First-principles data

According to DFT (PBEsol), SnCd4Se5 (I-4) (+1% biaxial strain in the (001) plane) has a softest optical mode frequency at q = 0 (negative if unstable) of 37.19 cm⁻¹, a mean electronic dielectric constant ε$_{∞}$ of 8.329 and an isotropically averaged refractive index n(λ → ∞) of 2.886.
At the LAK level, rhombohedral V$_{3}$Mo$_{3}$Si$_{2}$ (R32) shows a volume per atom of 14.1 A^3/atom.
At the DFT (r2SCAN) level, rhombohedral LaZnGa$_{2}$ (R-3m) shows a formation energy of -0.55 eV per atom.
According to r2SCAN+rVV10, orthorhombic Bi$_{2}$GeO$_{5}$ (Cmc2$_{1}$) has a calculated minimum vertical band gap of 3.147 eV. Experiment gives Bi2GeO5 (orthorhombic, Cmc21) an optical gap of 3.35 eV (powder, nanostructure, from absorption edge near 370 nm, nanosheet microflowers, UV-vis diffuse reflectance).
According to r2SCAN0, triclinic H$_{2}$SeCl (P1) has a calculated VBM–CBM gap of 4.62 eV.
At the DFT (PBEsol) level, Ag4S3O3 (P1) (+1% biaxial strain in the (100) plane) shows a volume per atom of 16.2 A^3/atom.
At the DFT (r2SCAN) level, YSc3Al4Pb4 (Cm) (remark: without LO-TO splitting) shows a highest optical phonon frequency at Γ of 273 cm⁻¹.
According to DFT (PBEsol), hexagonal vanadium diselenide (P6$_{3}$mc) has a net magnetic moment μ of 0.26 μB/atom.
At the hybrid DFT (HSE06) level, tetragonal Pb$_{4}$HgS$_{3}$Se$_{2}$ (I4mm) shows an average DOS within approximately ±0.2 eV of the Fermi level of 0.021 states/eV per atom.
According to vdW-DF3-opt2, tetragonal Ta$_{2}$Pt$_{3}$ (I4/mmm) has an average DOS within approximately ±0.2 eV of the Fermi level of 0.570 states/eV per atom.
According to DFT (PBEsol), monoclinic VTaMg4As6 (Cm, monoclinic) has a harmonic mean of the directional hole effective masses of 0.495 m0, an isotropic shear modulus μ (Hill approximation) of 7.94 GPa, a Young's modulus (Voigt–Reuss–Hill average) of 22.60 GPa, a ν (Hill average) of 0.423 and a v$_{L}$ (polycrystal) of 3.749 km s⁻¹.
At the DFT (r2SCAN) level, tetragonal NdRuAsO (P4/nmm) (remark: doubtful: the cell isn't fully relaxed) shows a volume per atom of 17.6 A^3/atom.
According to evGW0@r2SCAN, tetragonal SrGa$_{2}$Te$_{4}$ (I422) has a calculated VBM–CBM gap of 1.42 eV. Experimentally, SrGa2Te4 (I4/mcm) has a band gap of 0.93 eV (powder, 295 K, diffuse reflectance).
According to hybrid DFT (HSE06), tetragonal TlCdCsF4 (I4mm, tetragonal) has a CBM effective mass of 0.58 m0.
At the DFT (r2SCAN) level, monoclinic Sn2Pb2SeSTe2 (P2/m, monoclinic) shows a mass per unit volume of 6.999 g cm⁻³, a mean nearest-neighbour (NN) spacing of 3.051 angstrom, a cell length a of 7.610 angstrom, a lattice parameter b of 4.409 angstrom, a lattice constant c of 7.632 angstrom and a conventional unit cell angle β of 109.4 degrees.
At the hybrid DFT (HSE06) level, hexagonal Ti$_{4}$Mg$_{3}$ (P6/mmm) shows a calculated VBM–CBM gap of 0.00 eV.
According to BLYP, cubic caesium cadmium chloride (+1.5% (001) biaxial strain) has a strain-induced change in total energy of 2.235 meV per atom and an average in-plane normal stress (+ tensile, − compressive) of 0.716 GPa.
According to DFT (r2SCAN), monoclinic MgLa$_{2}$TiO$_{6}$ (C2/m) has a distance from titanium to the closest atom in its first coordination shell of 1.954 angstrom and a longest Ti–X distance (X = first-shell neighbor) of 1.962 angstrom.
At the PBEsol+U level, GdNiAs (P63/mmc) (on the lattice of LaNiAs) shows an average DOS within approximately ±0.2 eV of the Fermi level of 0.432 states/eV per atom, a spin polarization ratio near the Fermi energy of 36.70 % and a highest spin moment of any atom of 6.952 Bohr magnetons.
According to DFT-LDA, cubic GaAs$_{2}$ (Pa-3) has a calculated VBM–CBM gap of 0.00 eV.
At the RS-DDH level, rhombohedral Sc$_{2}$ZnO$_{4}$ (R3m) (under 4 GPa pressure) shows a calculated VBM–CBM gap of 5.18 eV.
At the DFT (r2SCAN) level, orthorhombic Ga$_{2}$Al$_{2}$In$_{3}$P$_{7}$ (Imm2) (remark: without LO-TO splitting) shows a highest optical phonon frequency at Γ of 434 cm⁻¹.
At the rVV10 level, tetragonal MnFeS$_{2}$ (P-4m2) (remark: doubtful) shows a net magnetic moment μ of 0.24 μB/atom.
According to DFT (r2SCAN), monoclinic TaNbAs$_{4}$ (Cm) (under uniaxial strain of -1.5% in the [001] direction) has a softest optical mode frequency at q = 0 (negative if unstable) of 133.5 cm⁻¹.
According to PET-OMAD-S (machine-learned potential), monoclinic Cd$_{2}$MgSTe$_{2}$ (Cm) has a formation energy of -0.62 eV per atom.
According to HISS, monoclinic In$_{5}$Ga$_{3}$N$_{8}$ (Cm) has a calculated VBM–CBM gap of 1.92 eV.
At the hybrid DFT (HSE06) level, tetragonal NbPtSi$_{2}$ (P4/nmm) shows a bulk modulus K of 190 GPa.
According to DFT-LDA, orthorhombic Cd$_{2}$HgZnSe$_{3}$S (Pmm2) (+2.4% (001) biaxial strain) has a strain-induced change in total energy of 4.481 meV per atom and an average in-plane normal stress (+ tensile, − compressive) of 1.187 GPa.
According to PET-OMat-S (machine-learned potential), trigonal ZrMo$_{2}$SiC$_{4}$ (P3m1) has a volume per atom of 13.0 A^3/atom.
According to r2SCAN+SOC, monoclinic KRbLaYTe$_{4}$ (P2/m) (+1.6% (001) biaxial strain) has a strain-induced change in total energy of 3.393 meV per atom and an average in-plane normal stress (+ tensile, − compressive) of 0.864 GPa.
At the Tersoff (force field) level, tetragonal GeSi$_{2}$ (I-4m2) shows a volume per atom of 20.8 A^3/atom.
At the hybrid DFT (HSE06) level, monoclinic Si$_{3}$Sn (C2/m) shows a softest optical mode frequency at q = 0 (negative if unstable) of 59.15 cm⁻¹.